Computed values

FeSi-type RuSi by DFT-r2SCAN -> calculated E_gap 0.30 eV; vs experimental value: band gap = 0.31 eV (activated resistivity)
trigonal InGaSe2 (#164), freestanding sheet, 1 ML by HSE06@PBE -> calculated E_gap 2.35 eV
orthorhombic PbSnS2 (#38), (010) surface, 10.2 Å thick film by rVV10 -> calculated E_gap 0.93 eV; vs experimental value: bulk PbSnS2 (Pnma): optical gap = 1.05 eV
orthorhombic Cu3TaSe2S2 (#35) by DFT-HSE06 -> calculated E_gap 2.63 eV